Computed values

cubic Ag2O
functional: MACE-MPA-0+D3(BJ) (machine-learned potential)
average volume per atom: 18.1 Å^3/atom
measured: volume = 17.98 Å³/atom (diffraction)

PbSiSn2 (space group R3m)
functional: PET-OMAD-S (machine-learned potential)
average volume per atom: 32.1 Å^3/atom

monoclinic TaSb2 (space group C2/m)
functional: PBEsol
average volume per atom: 22.1 Å^3/atom

orthorhombic Ga2PAs (space group Pmn21)
functional: PBE
average volume per atom: 22.2 Å^3/atom